Benchmark for CuC10N2H6I4Br2 (P-1)

Volume. Calculations give 17.76 Å³/atom with r2SCAN+D3(BJ), 17.52 Å³/atom with rVV10 and 17.5 Å³/atom with r2SCAN+rVV10. Experiment gives 18.18 Å³/atom (293 K, diffraction).